First-principles data

a learned potential, on a structure that the potential relaxed and DFT didn't run on GeInKLi (No. 164) finished: MLIP-relaxed volume (no DFT relaxation) = 28.92 Å³/atom, E_f (MLIP energy and geometry, not DFT-relaxed) = -0.239 eV atom⁻¹, MLP-predicted formation energy with respect to competing phases for a structure relaxed by the MLP only, without DFT = 42 meV/atom
a learned potential, on a structure that the potential relaxed and DFT didn't run on aluminium telluride (No. 2) finished: MLIP-relaxed volume (no DFT relaxation) = 31.11 Å³/atom, E_f (MLIP energy and geometry, not DFT-relaxed) = -0.512 eV atom⁻¹, MLP-predicted formation energy with respect to competing phases for a structure relaxed by the MLP only, without DFT = 55 meV/atom; vs measured: Al2Te3 (phase not stated): formation enthalpy = -78 kcal/mol, or -0.676 eV/atom (298 K, combustion microbomb calorimetry)
a learned potential, on a structure that the potential relaxed and DFT didn't run on C₄TaTc₄Zr₃ (No. 28) finished: MLIP-relaxed volume (no DFT relaxation) = 13.12 Å³/atom, E_f (MLIP energy and geometry, not DFT-relaxed) = -0.563 eV atom⁻¹, MLP-predicted formation energy with respect to competing phases for a structure relaxed by the MLP only, without DFT = 102 meV/atom
a learned potential, on a structure that the potential relaxed and DFT didn't run on Ni₂O₇Sr₄ (No. 64) finished: MLIP-relaxed volume (no DFT relaxation) = 13.56 Å³/atom, E_f (MLIP energy and geometry, not DFT-relaxed) = -2.355 eV atom⁻¹, MLP-predicted formation energy with respect to competing phases for a structure relaxed by the MLP only, without DFT = 34 meV/atom
a learned potential, on a structure that the potential relaxed and DFT didn't run on GaHfO₆Sb (No. 33) finished: MLIP-relaxed volume (no DFT relaxation) = 11.11 Å³/atom, E_f (MLIP energy and geometry, not DFT-relaxed) = -2.302 eV atom⁻¹, MLP-predicted formation energy with respect to competing phases for a structure relaxed by the MLP only, without DFT = 293 meV/atom
a learned potential, on a structure that the potential relaxed and DFT didn't run on B₂C₅LiN (No. 62) finished: MLIP-relaxed volume (no DFT relaxation) = 8.56 Å³/atom, E_f (MLIP energy and geometry, not DFT-relaxed) = -0.361 eV atom⁻¹, MLP-predicted formation energy with respect to competing phases for a structure relaxed by the MLP only, without DFT = 91 meV/atom
a learned potential, on a structure that the potential relaxed and DFT didn't run on As₃Ca₂CoZn₂ (No. 194) finished: MLIP-relaxed volume (no DFT relaxation) = 20.35 Å³/atom, E_f (MLIP energy and geometry, not DFT-relaxed) = -0.727 eV atom⁻¹, MLP-predicted formation energy with respect to competing phases for a structure relaxed by the MLP only, without DFT = 93 meV/atom
a learned potential, on a structure that the potential relaxed and DFT didn't run on B₂Co₅IrTa₂ (No. 12) finished: MLIP-relaxed volume (no DFT relaxation) = 11.03 Å³/atom, E_f (MLIP energy and geometry, not DFT-relaxed) = -0.356 eV atom⁻¹, MLP-predicted formation energy with respect to competing phases for a structure relaxed by the MLP only, without DFT = 78 meV/atom
a learned potential, on a structure that the potential relaxed and DFT didn't run on CdHf₂O₅ (No. 15) finished: MLIP-relaxed volume (no DFT relaxation) = 11.53 Å³/atom, E_f (MLIP energy and geometry, not DFT-relaxed) = -3.157 eV atom⁻¹, MLP-predicted formation energy with respect to competing phases for a structure relaxed by the MLP only, without DFT = 100 meV/atom
a learned potential, on a structure that the potential relaxed and DFT didn't run on niobium(IV) telluride (No. 6) finished: MLIP-relaxed volume (no DFT relaxation) = 26.22 Å³/atom, E_f (MLIP energy and geometry, not DFT-relaxed) = -0.413 eV atom⁻¹, MLP-predicted formation energy with respect to competing phases for a structure relaxed by the MLP only, without DFT = 150 meV/atom; vs measured: NbTe2 (C2/m): volume = 26.20 Å³/atom (diffraction)
a learned potential, on a structure that the potential relaxed and DFT didn't run on H₁₅Ni₄Ta₁₁ (No. 5) finished: MLIP-relaxed volume (no DFT relaxation) = 9.10 Å³/atom, E_f (MLIP energy and geometry, not DFT-relaxed) = -0.119 eV atom⁻¹, MLP-predicted formation energy with respect to competing phases for a structure relaxed by the MLP only, without DFT = 71 meV/atom
a learned potential, on a structure that the potential relaxed and DFT didn't run on AsCaMn₂Si (No. 107) finished: MLIP-relaxed volume (no DFT relaxation) = 16.79 Å³/atom, E_f (MLIP energy and geometry, not DFT-relaxed) = -0.525 eV atom⁻¹, MLP-predicted formation energy with respect to competing phases for a structure relaxed by the MLP only, without DFT = 172 meV/atom
a learned potential, on a structure that the potential relaxed and DFT didn't run on Ti2NiB3 (Pmmm) finished: MLIP-relaxed volume (no DFT relaxation) = 9.44 Å³/atom, E_f (MLIP energy and geometry, not DFT-relaxed) = -0.867 eV atom⁻¹, MLP-predicted formation energy with respect to competing phases for a structure relaxed by the MLP only, without DFT = 24 meV/atom
a learned potential, on a structure that the potential relaxed and DFT didn't run on Ta9Mn4C3 (P63/mmc) finished: MLIP-relaxed volume (no DFT relaxation) = 14.18 Å³/atom, E_f (MLIP energy and geometry, not DFT-relaxed) = -0.377 eV atom⁻¹, MLP-predicted formation energy with respect to competing phases for a structure relaxed by the MLP only, without DFT = 104 meV/atom
a learned potential, on a structure that the potential relaxed and DFT didn't run on AgFeLiNbO₅ (No. 31) finished: MLIP-relaxed volume (no DFT relaxation) = 11.99 Å³/atom, E_f (MLIP energy and geometry, not DFT-relaxed) = -1.980 eV atom⁻¹, MLP-predicted formation energy with respect to competing phases for a structure relaxed by the MLP only, without DFT = 90 meV/atom
a learned potential, on a structure that the potential relaxed and DFT didn't run on In₅Pd₇ (No. 10) finished: MLIP-relaxed volume (no DFT relaxation) = 16.52 Å³/atom, E_f (MLIP energy and geometry, not DFT-relaxed) = -0.617 eV atom⁻¹, MLP-predicted formation energy with respect to competing phases for a structure relaxed by the MLP only, without DFT = 18 meV/atom
a learned potential, on a structure that the potential relaxed and DFT didn't run on AlLiPt (No. 194) finished: MLIP-relaxed volume (no DFT relaxation) = 14.17 Å³/atom, E_f (MLIP energy and geometry, not DFT-relaxed) = -0.772 eV atom⁻¹, MLP-predicted formation energy with respect to competing phases for a structure relaxed by the MLP only, without DFT = 78 meV/atom
a learned potential, on a structure that the potential relaxed and DFT didn't run on HBO2 (P41) finished: MLIP-relaxed volume (no DFT relaxation) = 6.72 Å³/atom, E_f (MLIP energy and geometry, not DFT-relaxed) = -2.047 eV atom⁻¹, MLP-predicted formation energy with respect to competing phases for a structure relaxed by the MLP only, without DFT = 75 meV/atom; vs measured: HBO2 (P21/c): volume = 8.79 Å³/atom (183 K, diffraction); HBO2 (III, orthorhombic (α), Pnma): formation enthalpy = -188.7 kcal/mol (298 K, solution calorimetry)
a learned potential, on a structure that the potential relaxed and DFT didn't run on NaCuMnGeO4 (C2) finished: MLIP-relaxed volume (no DFT relaxation) = 13.01 Å³/atom, E_f (MLIP energy and geometry, not DFT-relaxed) = -1.718 eV atom⁻¹, MLP-predicted formation energy with respect to competing phases for a structure relaxed by the MLP only, without DFT = 91 meV/atom
a learned potential, on a structure that the potential relaxed and DFT didn't run on AgGe₂P₃ (No. 44) finished: MLIP-relaxed volume (no DFT relaxation) = 20.52 Å³/atom, E_f (MLIP energy and geometry, not DFT-relaxed) = 0.023 eV atom⁻¹, MLP-predicted formation energy with respect to competing phases for a structure relaxed by the MLP only, without DFT = 58 meV/atom
a learned potential, on a structure that the potential relaxed and DFT didn't run on KFeCrV2O9H (P21/m) finished: MLIP-relaxed volume (no DFT relaxation) = 12.68 Å³/atom, E_f (MLIP energy and geometry, not DFT-relaxed) = -2.151 eV atom⁻¹, MLP-predicted formation energy with respect to competing phases for a structure relaxed by the MLP only, without DFT = 32 meV/atom
a learned potential, on a structure that the potential relaxed and DFT didn't run on FePt₂Tb (No. 194) finished: MLIP-relaxed volume (no DFT relaxation) = 18.30 Å³/atom, E_f (MLIP energy and geometry, not DFT-relaxed) = -0.696 eV atom⁻¹, MLP-predicted formation energy with respect to competing phases for a structure relaxed by the MLP only, without DFT = 144 meV/atom
a learned potential, on a structure that the potential relaxed and DFT didn't run on Ga₂PTi₅ (No. 140) finished: MLIP-relaxed volume (no DFT relaxation) = 15.45 Å³/atom, E_f (MLIP energy and geometry, not DFT-relaxed) = -0.645 eV atom⁻¹, MLP-predicted formation energy with respect to competing phases for a structure relaxed by the MLP only, without DFT = 57 meV/atom
a learned potential, on a structure that the potential relaxed and DFT didn't run on Ti2Mo2N3 (R-3m) finished: MLIP-relaxed volume (no DFT relaxation) = 10.56 Å³/atom, E_f (MLIP energy and geometry, not DFT-relaxed) = -1.072 eV atom⁻¹, MLP-predicted formation energy with respect to competing phases for a structure relaxed by the MLP only, without DFT = 85 meV/atom
a learned potential, on a structure that the potential relaxed and DFT didn't run on AlBBeC₃Si (No. 62) finished: MLIP-relaxed volume (no DFT relaxation) = 10.07 Å³/atom, E_f (MLIP energy and geometry, not DFT-relaxed) = -0.052 eV atom⁻¹, MLP-predicted formation energy with respect to competing phases for a structure relaxed by the MLP only, without DFT = 228 meV/atom
a learned potential, on a structure that the potential relaxed and DFT didn't run on CuP₂PdV (No. 49) finished: MLIP-relaxed volume (no DFT relaxation) = 17.12 Å³/atom, E_f (MLIP energy and geometry, not DFT-relaxed) = -0.282 eV atom⁻¹, MLP-predicted formation energy with respect to competing phases for a structure relaxed by the MLP only, without DFT = 260 meV/atom
a learned potential, on a structure that the potential relaxed and DFT didn't run on BaPt₂Si (No. 122) finished: MLIP-relaxed volume (no DFT relaxation) = 23.72 Å³/atom, E_f (MLIP energy and geometry, not DFT-relaxed) = -0.468 eV atom⁻¹, MLP-predicted formation energy with respect to competing phases for a structure relaxed by the MLP only, without DFT = 394 meV/atom
a learned potential, on a structure that the potential relaxed and DFT didn't run on B₄Mn₅Si (No. 62) finished: MLIP-relaxed volume (no DFT relaxation) = 9.13 Å³/atom, E_f (MLIP energy and geometry, not DFT-relaxed) = -0.304 eV atom⁻¹, MLP-predicted formation energy with respect to competing phases for a structure relaxed by the MLP only, without DFT = 113 meV/atom
a learned potential, on a structure that the potential relaxed and DFT didn't run on Cr₃Li₂NbO₈ (No. 9) finished: MLIP-relaxed volume (no DFT relaxation) = 10.04 Å³/atom, E_f (MLIP energy and geometry, not DFT-relaxed) = -2.463 eV atom⁻¹, MLP-predicted formation energy with respect to competing phases for a structure relaxed by the MLP only, without DFT = 49 meV/atom
a learned potential, on a structure that the potential relaxed and DFT didn't run on Sc3Ga2 (Cmmm) finished: MLIP-relaxed volume (no DFT relaxation) = 20.59 Å³/atom, E_f (MLIP energy and geometry, not DFT-relaxed) = -0.456 eV atom⁻¹, MLP-predicted formation energy with respect to competing phases for a structure relaxed by the MLP only, without DFT = 152 meV/atom; vs measured: Sc3Ga2 (I4/mcm): volume = 20.35 Å³/atom (diffraction)
a learned potential, on a structure that the potential relaxed and DFT didn't run on TiNb (P4/nmm) finished: MLIP-relaxed volume (no DFT relaxation) = 17.61 Å³/atom, E_f (MLIP energy and geometry, not DFT-relaxed) = 0.070 eV atom⁻¹, MLP-predicted formation energy with respect to competing phases for a structure relaxed by the MLP only, without DFT = 70 meV/atom
a learned potential, on a structure that the potential relaxed and DFT didn't run on tungsten monophosphide (No. 109) finished: MLIP-relaxed volume (no DFT relaxation) = 14.38 Å³/atom, E_f (MLIP energy and geometry, not DFT-relaxed) = -0.373 eV atom⁻¹, MLP-predicted formation energy with respect to competing phases for a structure relaxed by the MLP only, without DFT = 45 meV/atom; vs measured: WP (Pnma): volume = 14.39 Å³/atom (diffraction)